DFT results

formula; symmetry; theory; remark; result; experiment
cobalt triphosphide (CoP₃); Im3̄, cubic; PBE0; -; E_f -0.49 eV atom⁻¹; formation enthalpy = -65 kcal/mol (298 K)
D019 Mn₃Ge; -; r2SCANh; -; spin moment of manganese 4.16 Bohr magnetons; ordered moment = 2.2 μB (hexagonal, breathing kagome, for Mn, 10 K, polarized neutron diffraction)
Ti3SiC2; P63/mmc; RPBE; -; V/N 12.3 Å^3/atom; volume = 11.96 Å³/atom (diffraction)
YFe₃; R3̄m, rhombohedral; revPBE+D3; -; E_f -0.07 eV atom⁻¹; -
chalcopyrite copper aluminum diselenide; I4̄2d, tetragonal; SCAN; -; theoretical direct band gap 1.43 eV; band gap = 2.6 eV
Co2Si; Pnma; r2SCAN+rVV10; -; spin moment of cobalt 1.06 Bohr magnetons; -
C15 ZrFe2; Fd-3m; BEEF-vdW; -; "rigidity modulus μ of the isotropic aggregate 72.8 GPa; isotropic modulus of elasticity E 186 GPa; ν_iso 0.278; elastic constant C11 218 GPa; elastic constant C12 100 GPa; elastic constant C13 100 GPa"; shear modulus = 75.6 GPa (C15 Laves, polycrystal, corrected for porosity, ultrasonic pulse-echo), Young's modulus = 186 GPa (polycrystal, sound velocities), Poisson's ratio = 0.26 (polycrystal, derived from the sound-velocity E and G of Okada et al.)
zinc monoarsenide (ZnAs); Pbca, orthorhombic; r2SCAN0; -; E_f -0.26 eV atom⁻¹; -
Ca2AlTaO6; P21/c; PBE0; of the electrons alone, at long wavelengths; "refractive index 1.95; birefringence Δn 0.0117"; -
dicalcium cuprate (Ca₂CuO₃); Immm, orthorhombic; PBE; -; bulk elastic modulus 111 GPa; -
K2NiF4-type distrontium ruthenate; -; r2SCAN0; -; spin moment of ruthenium 1.08 Bohr magnetons; -
tremolite (Ca₂Mg₅Si₈O₂₂(OH)₂); -; BLYP; -; V/N 11.8 Å^3/atom; volume = 11.03 Å³/atom (diffraction)
Pb; Fm-3m; r2SCAN; -; "rigidity modulus μ of the isotropic aggregate 10.8 GPa; isotropic modulus of elasticity E 29.9 GPa; ν_iso 0.388; elastic constant C11 51.5 GPa; elastic constant C12 40.8 GPa; elastic constant C13 40.8 GPa"; shear modulus = 5.4 GPa (approximate), Young's modulus = 16 GPa, Poisson's ratio = 0.446 (298 K), C11 = 49.66 GPa (fcc, single crystal, 296 K), C12 = 41 GPa (fcc, single crystal)
strontium aluminate (SrAl₂O₄); P2₁, monoclinic; r2SCAN; -; atomisation energy per atom 6.23 eV atom⁻¹; -
C15 ZrZn₂; Fd3̄m, cubic; optB88-vdW; -; net magnetic moment μ 0.28 μB per atom; saturation moment per atom = 0.0567 μB (cubic Laves C15, extrapolated to zero temperature and zero field)
cesium thiocyanate (CsSCN); Pnma, orthorhombic; r2SCAN; -; "longitudinal sound velocity 2.60 km s⁻¹; transverse acoustic velocity 1.30 km s⁻¹; θD 141 K"; Debye temperature = 132 K (from elastic constants, from room-temperature ultrasonic elastic constants)
β-silver molybdate; -; SCAN; without LO-TO splitting; highest optical phonon frequency at Γ 867 cm^-1; highest zone-centre phonon = 872 cm⁻¹ (powder, 295 K, micro-Raman)
rock-salt strontium selenide; -; LDA; -; ε∞ 5.53; electronic permittivity = 4.24
Ba₉SrTi₁₀O₃₀; P4, tetragonal; revPBE; -; "lattice parameter along the a axis 8.900 angstrom; unit cell dimension c 8.702 angstrom"; -
zircon-type thulium phosphate; -; revPBE+D3; -; bulk elastic modulus 152 GPa; bulk modulus = 144 GPa (zircon, 300 K, high-pressure XRD)
sphalerite zinc telluride; -; B3LYP; -; E_f -0.67 eV atom⁻¹; formation enthalpy = -119.2 kJ/mol (zincblende, 298 K)
zincblende magnesium sulfide; -; AM05; -; V/N 22.8 Å^3/atom; MgS (Fm-3m): volume = 17.61 Å³/atom (diffraction)
copper sulfate (CuSO₄); Pnma, orthorhombic; r2SCAN; -; "lattice parameter along the a axis 8.386 angstrom; lattice parameter b 6.670 angstrom; unit cell dimension c 4.874 angstrom"; a = 8.39, b = 6.69, c = 4.83 Å (diffraction, on the paper's own axes)
hexagonal yttrium disilicide; -; B3LYP; -; E_f -0.34 eV atom⁻¹; -